crystal, symmetry, case, functional, remark, atomic volume [Å³ per atom], expt.
PbSiC, Cm, -, PBEsol, -, 21.6, -
CsIO3, R3m, -, r2SCAN, -, 20.5, "volume = 20.37 Å³/atom (296 K, diffraction)"
AlBN2, Pmn21, -, revTPSS, -, 8.1, -
TaGeSi, Fdd2, -, r2SCAN+rVV10, -, 15.3, -
Cd2Zn2S3Se, R3m, -, r2SCAN, -, 23.2, -
ScInAl2N4, P-4m2, -1.2% biaxial strain in the (100) plane, rSCAN, -, 12.3, -
Zr2InSn, P4/mmm, -, r2SCAN+SOC, -, 22.1, -
CdHg5Se2Te4, C2, -, PET-MAD-S 1.6+D3(BJ) (machine-learned potential), -, 32.8, -
V2GaC, R3m, -, PBEsol, -, 11.6, -
Y3Au2Ga, P4/mmm, -0.75% uniaxial strain along [100], HSE12s+SOC, -, 23.1, -
MgRh2Ga, Fm-3m, -, r2SCAN, -, 13.9, -
Sc2MnAuC, P4/mmm, -, MACE-MPA-0 (machine-learned potential), not the ground state, 15.5, -
Pb3SnSeTe3, P4/mmm, -, LDA, -, 30.9, -
Al5N3PAs, Imm2, -, PET-OMAD-S (machine-learned potential), -, 14.1, -
χ-WCo3, -, +3% biaxial strain in the (10-10) plane, PBEsol, -, 11.6, unstrained WCo3 (P63/mmc): volume = 11.69 Å³/atom (diffraction)
Cu8SeO3, F-43m, -, vdW-DF3-opt1, -, 15.0, -
YAuZnIn, F-43m, -, PET-OMAD-S (machine-learned potential), -, 19.8, -
Li3CeBi2, P-3m1, -1.5% biaxial strain in the (10-10) plane, PBEsol, -, 22.5, "unstrained Li3CeBi2 (P-3m1): volume = 23.63 Å³/atom (200 K, diffraction)"
Ir2RhZn, Pmm2, -, PBEsol, -, 13.7, -
ZnAsP, I212121, -, r2SCAN+SOC, -, 20.0, -
YScC, P2/m, +2.4% uniaxial strain along [010], AM05, -, 20.1, -
Hf2O, Pnnm, -, PBEsol, -, 14.9, -
Sn3AsO4F3, R3, -, r2SCAN+rVV10, -, 17.4, -
Cu2InGaSe2Te2, C2, -, PET-OMAD-S (machine-learned potential), -, 25.5, -
fluorite-type CoSi2, -, +1% biaxial strain in the (001) plane, LDA, -, 12.4, unstrained CoSi2 (Fm-3m): volume = 12.87 Å³/atom (diffraction)
LuCuIn3, I4mm, -, PBEsol, -, 21.7, -
TaRuIrAl, Pmmm, -, SOGGA, -, 14.6, -
SrPbSb2O4Cl2, Amm2, -, PBEsol, -, 18.4, -
Hg2Zn4S3Se3, P3m1, +1% uniaxial strain along [0001], PET-OMAD-S (machine-learned potential), -, 22.8, -
Ga4Al3NAs6, R3m, -, PBEsol, -, 20.9, -
Ba4PbO5, I4, -, SCAN+rVV10, -, 20.3, -
BeCd3S3Se, P3m1, at 1 GPa, r2SCAN, -, 23.0, -